GW (G0W0 from r2SCAN) gives a 2D sheet of HfZrTi2Se8 (in-plane uniaxial ε = +0.5%, ⊥ shortest lattice translation) a calculated electronic band gap of 1.01 eV. HSE06 hybrid DFT gives tetragonal Y2Cu2In (P4/mbm) (uniaxially strained by +2.4% along [110]) a calculated electronic band gap of 0.00 eV. GW (G0W0 from PBE) gives tetragonal SnSi7 (P-4m2) a calculated electronic band gap of 0.77 eV. HSE06 hybrid DFT predicts that tetragonal Li2PbSnS2Se2 (P-42_1m) has a calculated electronic band gap of 2.59 eV. HISS predicts that Nb3AlN2 (P63/mmc) (-3% biaxial strain in the (0001) plane) has a calculated electronic band gap of 0.00 eV. TASK predicts that monoclinic Sc2ZrTaN4 (P2/m) (uniaxially strained by +1.5% along [001]) has a calculated electronic band gap of 0.00 eV. DFT (PBEsol) predicts that a 2D sheet of molybdenum ditelluride (biaxially strained in plane by +0.8%) has a calculated electronic band gap of 0.00 eV. rev-vdW-DF2 gives PtNb2S6 (C2/m) (-1.2% biaxial strain in the (001) plane) a calculated electronic band gap of 0.00 eV. HSE12s gives FeB-type titanium monosilicide (applied [001]–[010] shear of +4.5%) a calculated electronic band gap of 0.00 eV. In the lab, unstrained TiSi (Pnma) shows a band gap of 0 eV (metallic, no gap). DFT (PBEsol) predicts that PtAgSn6 (R-3) has a calculated electronic band gap of 0.00 eV. PBE0 gives orthorhombic Rb2AuBi (Cmcm) a calculated electronic band gap of 2.06 eV. HSE12s predicts that BaYCu2Pb2 (P-3m1) has a calculated electronic band gap of 0.00 eV. r2SCAN meta-GGA predicts that cubic Cs3YF6 (Fm-3m) has a calculated electronic band gap of 6.69 eV. HSE03+SOC gives BaLuP2O8 (P-3m1) (-2% biaxial strain in the (0001) plane) a calculated electronic band gap of 0.00 eV. DD-RSH-CAM predicts that orthorhombic Ca2BiPO6 (Cmc2_1) has a calculated electronic band gap of 6.06 eV. DD-RSH-CAM predicts that hexagonal xenon (P6_3/mmc) has a calculated electronic band gap of 10.31 eV. Experimentally, Xe (Fm-3m) has an optical gap of 8.36 eV (n=1 exciton in VUV absorption). r2SCAN meta-GGA gives tetragonal BaZnGa2In (I-4m2) (at the lattice parameters of BaZnGa2Al) a calculated electronic band gap of 0.00 eV. r2SCAN meta-GGA predicts that orthorhombic Ga4PAsSb2 (Amm2) has a calculated electronic band gap of 0.33 eV. HSE06 hybrid DFT predicts that trigonal MgZn2O3 (P3m1) has a calculated electronic band gap of 2.96 eV. In the lab, MgZn2O3 (alloy, P63mc) shows a band gap of 3.99 eV (film, optical transmission). HSE06 hybrid DFT predicts that monoclinic Cs2CdSnTeSe3 (P2_1) has a calculated electronic band gap of 2.56 eV. HSE06 hybrid DFT predicts that double perovskite barium indium niobate has a calculated electronic band gap of 5.22 eV. HSE06 hybrid DFT predicts that cubic ScIr2Hf (Fm-3m) has a calculated electronic band gap of 0.00 eV. SOGGA predicts that hexagonal tungsten carbide (uniaxially strained by +1.5% along [11-20]) has a calculated electronic band gap of 0.00 eV. Measurements on unstrained WC (P-6m2) find a band gap of 0 eV (a metal, no gap). HSE06 hybrid DFT gives GeH2Br2 (C2/m) (on the lattice of GeH2Cl2) a calculated electronic band gap of 3.19 eV.